CNb (P63/mmc), on the lattice of NbN by PBE → density of states within about 0.2 eV of the Fermi energy 0.548 states/eV per atom, mean Fermi speed 4.288 10⁵ m/s, free-carrier plasma energy averaged over all directions 5.602 eV, ω_p (basal plane) 4.980 eV, intraband plasma frequency ω_p (E ∥ c) 6.674 eV, ρ_0λ averaged over transport directions 7.716 10⁻¹⁶ Ω m²
CrGaGeMn5 (Amm2), +5.4% shear strain between [001] and [010] by SCAN (remark: doubtful) → density of states within about 0.2 eV of the Fermi energy 0.645 states/eV per atom, spin polarization P close to the Fermi level -16.89 %, largest local magnetic moment (spin contribution) 2.738 Bohr magnetons
bcc Nb by rev-vdW-DF2 → density of states within about 0.2 eV of the Fermi energy 1.543 states/eV per atom, mean Fermi speed 5.523 10⁵ m/s, free-carrier plasma energy averaged over all directions 9.165 eV, ρ_0λ averaged over transport directions 3.926 10⁻¹⁶ Ω m²; vs expt.: plasma energy 7.91 eV (from infrared Drude fit, optical), product of resistivity and mean free path 3.72 10⁻¹⁶ Ω m² (the material constant of Mayadas et al.)
antiperovskite AlCFe3 by PBEsol (remark: doubtful) → density of states within about 0.2 eV of the Fermi energy 1.146 states/eV per atom, spin polarization P close to the Fermi level -42.69 %, largest local magnetic moment (spin contribution) 0.494 Bohr magnetons
AuSbSn8 (C222), +3% biaxial strain in the (100) plane by PBE (remark: doubtful) → density of states within about 0.2 eV of the Fermi energy 0.534 states/eV per atom, E_strain 8.837 meV per atom
Cu3Sn (P-6m2), on the lattice of Au3Sn by PBE → density of states within about 0.2 eV of the Fermi energy 0.366 states/eV per atom
C2N3Nb3Zr2 (R3m), at 3 GPa by r2SCAN → density of states within about 0.2 eV of the Fermi energy 0.324 states/eV per atom
Hf2Ti3N5 (C2/m), +2% biaxial strain in the (001) plane, other dimensions held by r2SCAN → density of states within about 0.2 eV of the Fermi energy 0.420 states/eV per atom, E_strain 16.22 meV per atom, direction-averaged in-plane stress σ_ip (positive for tension) 12.27 GPa
PtTe (R-3m), -2.4% biaxial strain in the (10-10) plane by rev-vdW-DF2 → density of states within about 0.2 eV of the Fermi energy 0.487 states/eV per atom, mean Fermi speed 7.999 10⁵ m/s, E_strain 7.767 meV per atom, direction-averaged in-plane stress σ_ip (positive for tension) -2.221 GPa
Ag2AuBi (P-6m2) by PBE → density of states within about 0.2 eV of the Fermi energy 0.339 states/eV per atom
Ni3Pd2RuSi3 (Amm2), +3% biaxial strain in the (001) plane, other dimensions held by PBEsol → density of states within about 0.2 eV of the Fermi energy 0.532 states/eV per atom, E_strain 30.67 meV per atom, direction-averaged in-plane stress σ_ip (positive for tension) 12.62 GPa
As5Nb3Ta2 (R-3m) by r2SCAN → density of states within about 0.2 eV of the Fermi energy 0.748 states/eV per atom
TaSSe, sheet by MS2 → density of states within about 0.2 eV of the Fermi energy 0.798 states/eV per atom
HfMoCN (P3m1), -2.4% biaxial strain in the (0001) plane by optB86b-vdW → density of states within about 0.2 eV of the Fermi energy 0.840 states/eV per atom, mean Fermi speed 2.808 10⁵ m/s
MoN2Ti (P-6m2) by r2SCAN → density of states within about 0.2 eV of the Fermi energy 0.272 states/eV per atom, mean Fermi speed 2.218 10⁵ m/s
NbScSn4 (I422), +1.5% biaxial strain in the (110) plane, other dimensions held by PBEsol → density of states within about 0.2 eV of the Fermi energy 0.747 states/eV per atom, E_strain 5.014 meV per atom, direction-averaged in-plane stress σ_ip (positive for tension) 2.330 GPa
BPbSc3 (Pm-3m), +4.5% shear strain between [110] and [001] by WC → density of states within about 0.2 eV of the Fermi energy 0.280 states/eV per atom
B2 OsZr by r2SCAN → density of states within about 0.2 eV of the Fermi energy 0.201 states/eV per atom
CGeTi2 MAX phase, +1% uniaxial strain along [0001] by r2SCAN (remark: doubtful) → density of states within about 0.2 eV of the Fermi energy 0.396 states/eV per atom
Cu2O5Zn3 (R3m) by PBEsol+D3(BJ) → density of states within about 0.2 eV of the Fermi energy 0.575 states/eV per atom, largest local magnetic moment (spin contribution) 0.000 Bohr magnetons
BaMnSb2 (I4/mmm) by vdW-DF-cx (remark: not the ground state) → density of states within about 0.2 eV of the Fermi energy 0.778 states/eV per atom, spin polarization P close to the Fermi level -17.22 %, largest local magnetic moment (spin contribution) 3.908 Bohr magnetons; vs expt.: ordered moment 3.95 μB (for Mn, at 4 K, by neutron diffraction, on a single crystal)
Cl4NOSc4, 2D sheet by PBE → density of states within about 0.2 eV of the Fermi energy 0.262 states/eV per atom
CdGe2SnO5 (P3m1) by rev-vdW-DF2 → density of states within about 0.2 eV of the Fermi energy 0.091 states/eV per atom
MoPt2 (Immm), -1.2% biaxial strain in the (001) plane by PBE → density of states within about 0.2 eV of the Fermi energy 0.629 states/eV per atom, mean Fermi speed 5.142 10⁵ m/s, E_strain 7.819 meV per atom, direction-averaged in-plane stress σ_ip (positive for tension) -6.851 GPa
Ta (Im-3m), at 8 GPa by PBE → density of states within about 0.2 eV of the Fermi energy 1.294 states/eV per atom, mean Fermi speed 6.153 10⁵ m/s
ReMoS2Se2 (P3m1) by PBE+D3(BJ) → density of states within about 0.2 eV of the Fermi energy 0.478 states/eV per atom
δ-HfN by PBEsol → density of states within about 0.2 eV of the Fermi energy 0.300 states/eV per atom, mean Fermi speed 11.02 10⁵ m/s, VRH shear modulus G 167.0 GPa, Hill-averaged Young's modulus 421.0 GPa, elastic modulus C11 650.4 GPa, elastic modulus C12 114.1 GPa; vs expt.: shear modulus 202 GPa (cubic), Young's modulus 464 GPa (NaCl type), C11 679 GPa (295 K, neutron scattering), C12 119 GPa (rock salt)
Ni3Zn3GaSb (Amm2), at 12 GPa by LAK → density of states within about 0.2 eV of the Fermi energy 0.348 states/eV per atom
AlCTaTi (R3m), -1.5% uniaxial strain along [11-20] by PBE → density of states within about 0.2 eV of the Fermi energy 0.322 states/eV per atom, mean Fermi speed 3.609 10⁵ m/s, E_strain 3.038 meV per atom, applied uniaxial stress (σ > 0 for tension) -4.481 GPa
GeNi2Si (Pmn21) by PBEsol → density of states within about 0.2 eV of the Fermi energy 0.280 states/eV per atom
L11 CoPt (R-3m) by MS2 → density of states within about 0.2 eV of the Fermi energy 1.094 states/eV per atom, mean Fermi speed 4.047 10⁵ m/s, spin polarization P close to the Fermi level -68.35 %, largest local magnetic moment (spin contribution) 1.994 Bohr magnetons; vs expt.: CoPt (P4/mmm): ordered moment 1.7 μB (for Co, on a powder)
HfNTi (Cmmm), -1.2% uniaxial strain along [010] by rev-vdW-DF2 → density of states within about 0.2 eV of the Fermi energy 0.443 states/eV per atom